Calculations on v_Se× (next to 2 As) in BaAs2Te2Se6 (#2) (33-atom cell) with DD-RSH-CAM (remark: doubtful) yield a computed widest gap in the density of states around E_F of 0.661 eV and a computed HOMO-LUMO energy gap ΔE_HL of 0.661 eV.

Calculations on N substituting for O (next to 1 Hf and 1 Zr) in Ba3Hf2ZrO9 (P-3m1) (1 in 18) with N12-SX (remark: doubtful: the run may have ended in a false, metastable or unconverged electronic or spin state) yield a computed widest gap in the density of states around E_F of 2.520 eV, a computed HOMO-LUMO energy gap ΔE_HL of 0.000 eV and a largest local magnetic moment (spin contribution) of 0.618 μB.

With DFT (LDA), we obtain for Rb_i× in RbLiTeCl6 (#149) (27-atom cell) a computed widest gap in the density of states around E_F of 2.465 eV and a computed HOMO-LUMO energy gap ΔE_HL of 0.000 eV.

With r2SCAN+D3(BJ), we obtain for S_F in HgGeF6 (#148) (1 in 24) a computed widest gap in the density of states around E_F of 1.762 eV and a computed HOMO-LUMO energy gap ΔE_HL of 1.762 eV.

In experiments on Cu2HgSnS4 (I-42m), the optical gap is 0.9 eV (at an unstated temperature). With PBEsol0, we obtain for Cu2HgSnS4 (#121) a computed widest gap in the density of states around E_F of 1.236 eV and a computed HOMO-LUMO energy gap ΔE_HL of 1.236 eV.

Calculations on Ir substituting for Al in double perovskite Sr2AlTaO6 (Fm-3m) (1 in 4) with DFT-PBEsol yield a computed widest gap in the density of states around E_F of 2.454 eV and a computed HOMO-LUMO energy gap ΔE_HL of 2.454 eV.

In experiments on undoped BaTiO3 (P4mm), the band gap is 3.1 eV (bulk). With DFT-HSE06, we obtain for Lu substituting for Ba in BaTiO3 (Amm2) (25% Lu) a computed widest gap in the density of states around E_F of 3.545 eV and a computed HOMO-LUMO energy gap ΔE_HL of 0.000 eV.

With DFT-PBEsol, we obtain for Sr_Ca in CaWO4 (#13) (1 in 4) a computed widest gap in the density of states around E_F of 3.400 eV and a computed HOMO-LUMO energy gap ΔE_HL of 3.400 eV.

With DFT-HSE06, we obtain for a neutral Ta vacancy in Ta2VO6 (C2/m) (36-atom cell) a computed widest gap in the density of states around E_F of 2.580 eV, a computed HOMO-LUMO energy gap ΔE_HL of 2.580 eV, a total spin moment per cell of 7 μB and a largest local magnetic moment (spin contribution) of 1.602 μB.

With DFT-r2SCAN, we obtain for Te_I (next to 2 In, 1 Na and 3 Rb) in Rb2NaInI4 (#10) (1 in 16) a computed widest gap in the density of states around E_F of 2.223 eV and a computed HOMO-LUMO energy gap ΔE_HL of 0.198 eV.

As measured, undoped InSe (R3m) has a band gap of 1.26 eV (300 K, Photoluminescence). Calculations on Ti_Se (site 1 of 2) in gamma-InSe (1 in 14) with HSE06+D3(BJ) yield a computed widest gap in the density of states around E_F of 1.344 eV and a computed HOMO-LUMO energy gap ΔE_HL of 1.344 eV.

In the lab, undoped SnS1.6Se0.4 (alloy, P-3m1) shows an optical gap of 1.9 eV (300 K, piezoreflectance). With r2SCAN+D3(BJ), we obtain for As_S (site 3 of 4) in ordered SnS1.6Se0.4 (#164) (1 in 24) a computed widest gap in the density of states around E_F of 0.365 eV and a computed HOMO-LUMO energy gap ΔE_HL of 0.365 eV.